Calculated properties

Y₂Ru₂Zn [Immm] by r²SCAN => bulk modulus K 109 GPa
C₁₀H₉NO₆Zn [P-1] by r²SCAN+rVV10 => bulk modulus K 24 GPa
Y8Se [P-62m] by r²SCAN => bulk modulus K 45 GPa
Li₃AlGeO₅ [Pna2₁] by r²SCAN => bulk modulus K 85 GPa
Y₄ScAg₃ [Pmmm] by r²SCAN => bulk modulus K 61 GPa
Ag4HgGe2S7 [Cc] by r²SCAN => bulk modulus K 51 GPa
Ca₃Ni₄Si₄ [Immm] by r²SCAN => bulk modulus K 98 GPa
Y₁₀In₃Sn₃ [P-62m] by r²SCAN => bulk modulus K 61 GPa
Ti4Fe2O [Fd-3m] by r²SCAN => bulk modulus K 159 GPa
pyroxene SrCoGe₂O₆ by r²SCAN+U => bulk modulus K 109 GPa
CsSc(HPO₄)₂ [P2₁/c] by r²SCAN => bulk modulus K 47 GPa
Zr₄Au₃ [I4/mmm] by r²SCAN => bulk modulus K 131 GPa
Hf₈C₃N₄ [C2/m] by r²SCAN => bulk modulus K 246 GPa
C₁₄H₂₀CuN₄O₁₂Zn [P-1] by r²SCAN+rVV10 => bulk modulus K 24 GPa
TlBaPS4 [P21/m] by r²SCAN+rVV10 => bulk modulus K 22 GPa
La₆RuIrPt₂ [R3] by r²SCAN => bulk modulus K 47 GPa
Pr₂Ga [Pnma] by r²SCAN => bulk modulus K 47 GPa
La₆Sb₂TeSe₃ [C2/m] by r²SCAN+rVV10 => bulk modulus K 66 GPa
C18H14MnN8O4 [P-1] by r²SCAN+rVV10 => bulk modulus K 15 GPa
Pd₈GaSi₂ [C2/m] by r²SCAN => bulk modulus K 167 GPa
ordered Zr₀.₅Ti₀.₅ [Amm2] by r²SCAN => bulk modulus K 103 GPa [observed: Zr0.5Ti0.5 (alloy, P63/mmc): bulk modulus = 93.4 GPa (298 K, ultrasonic sound velocities)]
Ca(N₂H₄)₂(BH₄)₂ [C2/m] by r²SCAN+rVV10 => bulk modulus K 21 GPa
TlSe-type KInS₂ [I4/mcm] by r²SCAN => bulk modulus K 28 GPa
Cd₄TeSe₂S [I-42m] by r²SCAN+rVV10 => bulk modulus K 53 GPa